## AlGa₂PAs₂ (I4̄m2, no. 119), +3% biaxial strain in the (001) plane, other dimensions held
r2SCAN results
computed minimum direct energy gap: 1.251 eV

## M'-type TaYO₄, -0.75% biaxial strain in the (001) plane
PBEsol results
computed minimum direct energy gap: 4.378 eV
lab value: unstrained TaYO4 (C2/c): band gap 5.0 eV (transmittance)

## Ga₂SeS (P3̄m1, no. 164)
PBE+D3(BJ) results
computed minimum direct energy gap: 1.205 eV

## InCuBr₄ (C2/m, no. 12), at 0.5 GPa
PBE+D3(BJ) results
computed minimum direct energy gap: 0.459 eV

## Si₆Ge₅Sn (P3m1, no. 156)
r2SCAN results
computed minimum direct energy gap: 0.434 eV

## MgSn5O6 (P4mm), -1.5% biaxial strain in the (001) plane
PBE+D3(BJ) results
computed minimum direct energy gap: 1.510 eV

## AlBAs₂ (R3m, no. 160), +3% uniaxial strain along [0001], other dimensions held
PBE0@PBE results
computed minimum direct energy gap: 1.972 eV

## LiRbClBr (R3m, no. 160)
B3LYP results
computed minimum direct energy gap: 5.986 eV

## cubic BaTiO3 (Pm-3m), +1% uniaxial strain along [001]
PBEsol+U results
computed minimum direct energy gap: 2.351 eV
lab value: unstrained BaTiO3 (Pm-3m): band gap 3.41 eV (thermal gap from high-temperature equilibrium conductivity (above 600 C), conductivity minimum vs PO2)

## GaBaLiP₂ (I4̄m2, no. 119), +2% uniaxial strain along [001], other dimensions held
GLLB-SC results
computed minimum direct energy gap: 1.804 eV

## GeO2 (Pa-3), on the lattice of RuO2
r2SCAN results
computed minimum direct energy gap: 0.781 eV
lab value: unstrained GeO2 (rutile, P42/mnm): band gap 4.68 eV (10 K, optical absorption)

## ZrHfO₄ (Pc, no. 7), +1.6% biaxial strain in the (001) plane
HSE06@PBE results
computed minimum direct energy gap: 6.098 eV